Calculated properties

Compound & Symmetry & Case & Theory & Atomic volume [Å³ per atom] & measured \\
\hline
Be4TeO7 & F-43m & at 6 GPa & PET-OMat-S (machine-learned potential) & 9 & Be4TeO7 (F-43m) at ambient pressure: volume = 9.06 Å³/atom (diffraction) \\
Pt1 Se8 Sn3 & P-3m1, no. 164 & -0.8% equibiaxial strain in (0001) & r²SCAN+rVV10 & 25 & - \\
ordered Al$_{0.25}$In$_{0.25}$Ga$_{0.5}$Sb & P-4m2, no. 115 & - & AM05 & 31 & - \\
ordered Ge$_{0.8}$Si$_{0.2}$ & Imma, no. 74 & -2.25% equibiaxial strain in (010) & GFN1-xTB (tight binding) & 23 & - \\